Simulation summary

monoclinic ordered In0.625Ga0.375N [Pm, monoclinic] was studied in DD-RSH-CAM, where its calculated widest gap near the Fermi level equals 1.334 eV and its calculated gap between filled and empty levels equals 1.334 eV.
Within CAM-B3LYP, the point defect Se_Br (2-fold site) in rhombohedral RbLaTl2Br6 [R3, rhombohedral] (x_Se = 16.7%) (remark: doubtful) is found to have a calculated widest gap near the Fermi level of 4.094 eV.
Within TM, the point defect Bi_Sn in rhombohedral Na3Sn2F6Cl [R-3c, rhombohedral] (sublattice concentration 1/4) (remark: doubtful: the k-mesh, or the interpolation on it, may be too coarse) is found to have a calculated widest gap near the Fermi level of 1.114 eV. Measurements on undoped Na3Sn2F6Cl (R-3c) find an optical gap of 3.88 eV (UV-vis-NIR diffuse reflectance edge).
Within HSE, tetragonal Ga3As2Sb [P-4m2, tetragonal] is found to have a calculated widest gap near the Fermi level of 0.793 eV and a calculated gap between filled and empty levels of 0.793 eV.